First-principles data

Crystal & Space group & System & Functional & Remark & Formation energy per atom [eV atom⁻¹] & experiment \\
\hline
MoK$_3$O$_3$F$_3$ & R3, #146 & - & r2SCAN+rVV10 & - & -2.70 & - \\
Ta3W3Mo2 & Immm & - & PET-OMat-S (machine-learned potential) & - & -0.11 & - \\
ZrSc$_5$Sb$_6$ & C2/m, #12 & - & N12 & doubtful: it includes the strain energy of another functional's geometry & -0.80 & - \\
Sn$_2$In$_2$O$_7$ & C2/m, #12 & - & MACE-MPA-0 (machine-learned potential) & - & -1.65 & - \\
Pd$_7$ScGe$_2$ & I4/mmm, #139 & - & SevenNet-l3i5 (machine-learned potential) & - & -0.64 & - \\
VHf$_4$N$_4$ & I4/m, #87 & - & GGA-PBEsol & - & -1.60 & - \\
Ir$_{10}$Ta$_3$Hf$_3$ & P2/m, #10 & - & LDA & doubtful: it includes the strain energy of another functional's geometry & -0.73 & - \\
Sc6InN7 & I4/mmm & - & HSE & - & -1.75 & - \\
gamma-InSe & R3m & - & r2SCAN+D3(BJ) & - & -0.66 & formation enthalpy -118 kJ/mol (at 298 K) \\
RhClI$_2$ & C2/m, #12 & two-dimensional crystal, 1 layer & PET-MAD-S 1.6+D3(BJ) (machine-learned potential) & - & -0.64 & - \\
Ba$_2$Mg$_4$SbAsBi$_2$ & Cm, #8 & - & r²SCAN & - & -0.91 & - \\
Si$_4$CSn$_2$Ge & Cm, #8 & - & GGA-PBEsol & - & 0.42 & - \\
GaAl$_3$Se$_2$S$_2$Te$_2$ & P1, #1 & - & r²SCAN & - & -0.88 & - \\
Ta5Ru7 & P-3m1 & - & GGA-PBEsol & - & -0.12 & - \\
Ta$_2$Sc$_4$B$_3$C & P1, #1 & - & r²SCAN & - & -0.40 & - \\
AlGa$_5$Co$_6$ & Cmmm, #65 & - & N12 & doubtful: it includes the strain energy of another functional's geometry & -0.54 & - \\
ordered In$_{0.625}$Ga$_{0.375}$S & Cm, #8 & - & LDA & doubtful: it includes the strain energy of another functional's geometry & -0.67 & - \\
PbRh$_3$Mo$_{12}$ & Fm$\bar{3}$, #202 & - & MACE-MPA-0 (machine-learned potential) & - & 0.08 & - \\
Cr$_2$W$_3$MoNb$_2$N$_4$ & I4mm, #107 & - & r²SCAN & - & -0.60 & - \\
ordered Zr$_{0.5}$Ti$_{2.5}$Sn & Pmm2, #25 & - & PET-OMAD-S (machine-learned potential) & - & -0.32 & - \\
Ga$_2$MgAg$_2$Y$_2$ & C2/m, #12 & - & LDA & doubtful: it includes the strain energy of another functional's geometry & -0.44 & - \\
β-tridymite SiO2 & P63/mmc & - & HSE & - & -2.97 & SiO2 (phase not stated): formation enthalpy -910 kJ/mol (298 K) \\
ZnPt$_3$V$_2$ & P4/mmm, #123 & - & r²SCAN & doubtful: it includes the strain energy of another functional's geometry & -0.62 & - \\
W$_6$Ta & R$\bar{3}$, #148 & - & GGA-PBEsol & - & -0.05 & - \\